4H diamond (carbon); DFT-PBEsol; shear modulus (Hill average): 530.1 GPa; Young's modulus (Hill average): 1143 GPa; elastic constant C11: 1197 GPa; elastic constant C12: 109.5 GPa; elastic constant C13: 42.80 GPa; vs experiment: C (diamond, Fd-3m): shear modulus = 534 GPa (natural diamond), Young's modulus = 1000 GPa (298 K)
rutile-type silicon dioxide; DFT-PBEsol (remark: doubtful: the result may have an error that comes from the set-up or the analysis); shear modulus (Hill average): 135.8 GPa; Young's modulus (Hill average): 351.4 GPa; elastic constant C11: 319.5 GPa; elastic constant C12: 282.4 GPa; vs experiment: shear modulus = 220 GPa (stishovite, 298 K, Voigt-Reuss-Hill average), Young's modulus = 531 GPa (ultrasonic sound velocities), C11 = 466 GPa (stishovite, Brillouin scattering), C12 = 199 GPa (single crystal, Brillouin scattering)
Sc6AlN7 (R-3m); PET-OMAD-S+D3(BJ) (machine-learned potential); shear modulus (Hill average): 169.7 GPa; Young's modulus (Hill average): 406.0 GPa; elastic constant C11: 457.0 GPa; elastic constant C12: 110.6 GPa; elastic constant C13: 106.0 GPa; elastic constant C33: 448.0 GPa
TiPtSi (F-43m), at the lattice parameters of TiNiSi; PET-OMat-S (machine-learned potential); shear modulus (Hill average): 83.57 GPa; Young's modulus (Hill average): 231.6 GPa; elastic constant C11: 417.6 GPa; elastic constant C12: 295.9 GPa; elastic constant C44: 103.3 GPa; Poisson's ratio (Hill average): 0.385
ScGaAl2O6 (R3); MACE-MPA-0 (machine-learned potential); shear modulus (Hill average): 98.01 GPa; Young's modulus (Hill average): 252.4 GPa; elastic constant C11: 367.1 GPa; elastic constant C12: 158.6 GPa; elastic constant C13: 110.2 GPa; elastic constant C33: 306.3 GPa
Na6Cl5I (Cmmm); PET-MAD-S 1.6 (machine-learned potential); shear modulus (Hill average): 14.47 GPa; Young's modulus (Hill average): 36.43 GPa
TiAgAl2 (R3m); PET-OMat-S (machine-learned potential); shear modulus (Hill average): 36.34 GPa; Young's modulus (Hill average): 96.37 GPa; elastic constant C11: 140.9 GPa; elastic constant C12: 88.95 GPa; elastic constant C13: 40.37 GPa; elastic constant C33: 209.3 GPa
Mg3ZnO4 (Cmmm); rigid-ion Morse (force field); shear modulus (Hill average): 103.6 GPa; Young's modulus (Hill average): 259.1 GPa; energy relative to the R-3m structure: 0.45 meV/atom; Poisson's ratio (Hill average): 0.251; longitudinal speed of sound in a polycrystal: 8.352 km/s; transverse speed of sound in a polycrystal: 4.817 km/s
WMo3S8 (P63/mmc); PET-OMat-S+D3(BJ) (machine-learned potential); shear modulus (Hill average): 36.74 GPa; Young's modulus (Hill average): 91.72 GPa; highest zone-centre vibration of the computed cell: 458.7 cm⁻¹; energy relative to the Pmm2 order: -0.111 meV/atom; Poisson's ratio (Hill average): 0.248
MoRuSi (F-43m); PET-OMat-S (machine-learned potential); shear modulus (Hill average): 78.24 GPa; Young's modulus (Hill average): 209.5 GPa; elastic constant C11: 292.1 GPa; elastic constant C12: 178.6 GPa; elastic constant C44: 96.98 GPa; Poisson's ratio (Hill average): 0.339
Sc2AlN3 (P-3m1); DFT-PBEsol; shear modulus (Hill average): 156.8 GPa; Young's modulus (Hill average): 381.9 GPa; elastic constant C11: 450.0 GPa; elastic constant C12: 125.3 GPa; elastic constant C13: 98.15 GPa
Ge11Si (P3m1); SevenNet-0 (machine-learned potential); shear modulus (Hill average): 17.45 GPa; Young's modulus (Hill average): 46.87 GPa; elastic constant C11: 70.22 GPa; elastic constant C12: 35.40 GPa; elastic constant C13: 37.44 GPa; elastic constant C33: 90.64 GPa
NiSnNb2O8 (C2/m); PET-OMat-S (machine-learned potential); shear modulus (Hill average): 43.81 GPa; Young's modulus (Hill average): 109.2 GPa; Poisson's ratio (Hill average): 0.247; longitudinal speed of sound in a polycrystal: 5.224 km/s; transverse speed of sound in a polycrystal: 3.028 km/s; elastic Debye temperature: 412.9 K
Pt3CoNi8 (Pmmm); EAM (force field); shear modulus (Hill average): 67.87 GPa; Young's modulus (Hill average): 183.7 GPa
Ti2VTa2C5 (R-3m); PET-MAD-S 1.6 (machine-learned potential); shear modulus (Hill average): 159.2 GPa; Young's modulus (Hill average): 390.3 GPa; elastic constant C11: 440.6 GPa; elastic constant C12: 118.8 GPa; elastic constant C13: 156.5 GPa; elastic constant C33: 387.0 GPa
WTi3O8 (P2/m); PET-MAD-S 1.6 (machine-learned potential); shear modulus (Hill average): 102.0 GPa; Young's modulus (Hill average): 265.6 GPa